We ran DFT (PBEsol) on tin diselenide (space group Fdd2) and found that its lattice constant a is 8.206 Å, its lattice constant b is 8.233 Å, its lattice constant c is 10.75 Å, its density is 5.059 g/cm³, its mean distance to the nearest neighbour is 2.552 Å and its mean distance from Se to its 2 nearest neighbours is 2.552 Å. In experiments on SnSe2 (trigonal, P-3m1), the density is 6.01 g/cm³.
When a substitutional Sb impurity at the Mo site (SbMo) in WMoSe3Te (space group P3m1) (site fraction 1/4) is calculated with PBE+D3(BJ), the lattice constant a is 3.429 Å, the lattice constant c is 12.77 Å, the mean distance from the doped site to its 6 nearest neighbours is 2.689 Å and the change in volume per atom is 4.075 %.
When LaBr2Cl (space group Pm) is calculated with DFT (PBEsol), the volume is 28.7 Å³/atom.
When the (001) surface of rock-salt ScN (space group Fm-3m) (18.0 Å film) is calculated with DFT (PBEsol) (remark: doubtful: it includes the strain energy of another functional's geometry), the surface energy is 1.38 J/m2.
When Ga substituting for Ge in TaTi3Si3Ge (space group Pmm2) (1 in 4) is calculated with DFT (PBE), the density of states within about 0.4 eV of the Fermi level is 0.604 states/eV per atom.
When a (110)-oriented surface of orthorhombic tridymite (silica) (space group C2221) (13.1 Å thin film) is calculated with DFT (PBE), the mean distance to the nearest neighbour is 1.603 Å, the distance between the film's outermost nuclei is 12.03 Å and the shortest distance between two atoms is 1.545 Å.
We ran r2SCAN meta-GGA on a (001)-oriented surface of yttrium niobate (space group P2/c) (7.9 Å thin film) and found that its surface energy is 1.04 J/m2.
We ran DFT (PBE) on a (010)-oriented surface of M'-yttrium tantalate (space group P2/c) (16.6 Å thin film) and found that its surface energy is 0.58 J/m2.
When Bi substituting for Sn in CoSn2 (space group I4/mcm) (1 in 16) is calculated with DFT (PBEsol), the substitution energy is 0.74 eV.
We ran DFT (PBEsol) on a (100)-cut slab of Ni2GeSi (~9 Å thick, outermost Ge replaced by Pd) and found that its calculated band gap is 0.00 eV.
When a sheet of 1T-TiTe2 (space group P-3m1) (4 layers) is calculated with DFT-LDA, the work function is 5.10 eV. Measurements on TiTe2 (1T-CdI2 type, P-3m1) find a work function of 5.5 eV ((001) face, very-low-energy electron diffraction).
We ran optB88-vdW on a (100)-oriented surface of In4GaP5 (space group Imm2) (6.1 Å thin film) (remark: doubtful: it includes the strain energy of another functional's geometry) and found that its surface energy is 0.82 J/m2.